| Formula | Symmetry | System | Functional | Result | observed |
|---|---|---|---|---|---|
| LaMgNi₂Ga₂ | P-3m1, trigonal | under an applied pressure of 6 GPa | r2SCAN meta-GGA | lattice constant a 4.129 Å; lattice constant c 6.891 Å; density 6.855 g/cm³; mean distance to the nearest neighbour 2.567 Å; shortest distance from Ga to its first shell of neighbours 2.425 Å; longest distance from Ga to its first shell of neighbours 2.432 Å | - |
| MgGeAs₂ | Pna2₁, orthorhombic | - | PET-MAD-S 1.6 (machine-learned potential) | bulk modulus 57 GPa | - |
| α-BeO | - | +1% isotropic strain within the (10-10) plane | r2SCAN meta-GGA | volume 7.0 Å³ per atom | unstrained BeO (P63mc): volume 6.90 Å³/atom (diffraction) |
| TiAsH | F-43m | - | MACE-MPA-0 (machine-learned potential) | lowest optical phonon at the zone centre (negative if imaginary) -153.0 cm⁻¹ | - |